Calculated properties

ilmenite-type cobalt titanate by LAK -> spin moment at the Co site 2.58 μB [measured: ordered moment 3.08 μB (ilmenite, for Co, 1.5 K, neutron powder diffraction)]
CsTmCdTe3 [Cmcm, orthorhombic], geometry from r2SCAN plus rVV10 nonlocal correlation by DD-r2SCANH (remark: 4f levels left out) -> computed Eg (direct) 2.74 eV [measured: band gap 2.01 eV (orthorhombic)]
thallium vanadium sulfide [I-43m, cubic] by B3LYP -> cell length a 7.854 angstrom [measured: a = 7.51 Å]
inverse spinel CuFe2O4 [Imma] by PBE+D3 (remark: D3 may have made this false) -> total magnetic moment per atom 0.14 μB/atom [measured: CuFe2O4 (phase not stated): saturation moment per atom 0.186 μB (0 K, annealed at 360 °C)]
1T-TiTe2 [P-3m1] by rVV10 -> ΔEf -0.64 eV/atom [measured: formation enthalpy -50.9 kcal/mol, or -0.736 eV/atom]
silicon by LDA -> average volume per atom 19.7 A^3/atom [measured: volume 20.02 Å³/atom (298 K, diffraction)]
cubic GaMo4S8 by LAK -> average volume per atom 18.9 A^3/atom [measured: volume 17.77 Å³/atom (diffraction)]
beryllium telluride [F-43m, cubic] by vdW-DF2 -> average volume per atom 24.1 A^3/atom
AgAuTe4 [P2/c, monoclinic] by r2SCAN -> elastic tensor component C44 15.0 GPa, elastic tensor component C66 23.0 GPa
AlB2-type uranium diboride by MS2 -> spin moment at the U site 0.00 μB
awaruite (FeNi3) by rVV10 -> average volume per atom 11.3 A^3/atom [measured: volume 11.14 Å³/atom (diffraction)]
cubic magnesium germanide by SCAN -> cell length a 6.342 angstrom [measured: a = 6.38 Å (antifluorite, 298 K)]
rock-salt lithium bromide by r2SCAN+D3 -> transverse optical phonon frequency at the Γ point 178 cm⁻¹ [measured: zone-centre TO phonon 170.9 cm⁻¹ (300 K)]
calcium carbide [I4/mmm, tetragonal] by r2SCANh -> cell length a 3.868 angstrom, c 6.391 angstrom [measured: a = 3.87, c = 6.37 Å (C11, CaC2 type, form stable below 480 C)]
Cs3Bi2I6Cl3 [P-3m1, trigonal] by vdW-DF3-opt2 -> ΔEf -1.20 eV/atom
BaTm2ZnO5 [Pnma, orthorhombic] by RPBE -> cell length a 12.391 angstrom, unit cell dimension b 5.742 angstrom, c 7.139 angstrom [measured: a = 12.258, b = 5.684, c = 7.01 Å (diffraction, on the paper's own axes)]
szomolnokite (FeSO4·H2O) [C2/c] by PBE+U -> ΔEf -1.58 eV/atom [measured: formation enthalpy -1243 kJ/mol for FeH2SO5 (298.15 K, compiled experimental value)]
Heusler Ni2MnSn [Fm-3m] by PET-OMat (a learned potential that was trained on PBE), at its own relaxed structure and not DFT's -> average volume per atom 13.8 A^3/atom [measured: volume 13.91 Å³/atom (diffraction)]
LiCAF (LiCAF) by optB88-vdW -> computed Eg (direct) 7.92 eV [measured: band gap 12.65 eV (Li2ZrF6 type)]
SiS2-type beryllium bromide by r2SCANh -> cell length a 5.801 angstrom, unit cell dimension b 10.813 angstrom, c 5.554 angstrom [measured: a = 5.569, b = 10.405, c = 5.543 Å (diffraction, on the paper's own axes)]
CrSb2 [Pnnm] by MS2 -> P-wave velocity 4.46 km s⁻¹, transverse elastic wave velocity 2.65 km s⁻¹, ΘD 307 K [measured: Debye temperature 281 K (orthorhombic marcasite, single crystal, calorimetric, heat capacity)]
AgBiP2S6 [P-1] by r2SCAN (remark: it relaxed far from the starting structure) -> cell length a 6.460 angstrom, unit cell dimension b 7.340 angstrom, c 9.816 angstrom, lattice angle α 93.81 degrees [measured: a = 6.383, b = 7.144, c = 9.537 Å (single crystal, 298 K, single-crystal X-ray diffraction, on the paper's own axes)]
lithium azide [C2/m, monoclinic] by B3LYP -> cell length a 5.673 angstrom, unit cell dimension b 3.378 angstrom, c 4.984 angstrom, unit-cell angle β 108.11 degrees [measured: a = 5.627, b = 3.319, c = 4.979 Å (on the paper's own axes)]
CsGdCdSe3 [Cmcm, orthorhombic] by r2SCAN -> cell length a 4.314 angstrom, unit cell dimension b 16.110 angstrom, c 11.242 angstrom [measured: a = 4.278, b = 15.832, c = 11.155 Å (153 K, diffraction, on the paper's own axes)]
barium nickel fluoride [Cmc21, orthorhombic] by HSEsol -> ΔEf -3.27 eV/atom
chalcopyrite silver gallium selenide by HSE06+D3 -> computed band-gap energy 1.52 eV [measured: band gap 1.83 eV (chalcopyrite, 300 K)]
beryllium hexaaluminate [P21/c, monoclinic] by r2SCAN+rVV10 -> ΔEf -3.33 eV/atom [measured: BeAl6O10 (phase not stated): formation enthalpy -1344.9 kcal/mol (298 K)]
wadeite-type potassium tetrasilicate by r2SCAN+D3 -> cell length a 6.582 angstrom, c 9.512 angstrom [measured: a = 6.612, c = 9.51 Å (diffraction)]
rock-salt zirconium carbide by PBE0 -> ΘD 738 K [measured: Debye temperature 649 K (calorimetric, per gram-atom of alloy, low-temperature heat capacity)]
anti-ReO3 copper nitride by HSE06+D3 -> computed band-gap energy 0.79 eV [measured: optical gap 1.92 eV (anti-ReO3, UV-vis absorption)]
cubic rubidium hexabromotellurate, geometry from r2SCAN plus rVV10 nonlocal correlation by HSE06 with spin-orbit coupling -> computed band-gap energy 2.33 eV [measured: optical gap 2.0 eV (300 K, diffuse reflectance)]
pyrite-type zinc disulfide by r2SCAN -> ΔEf -0.51 eV/atom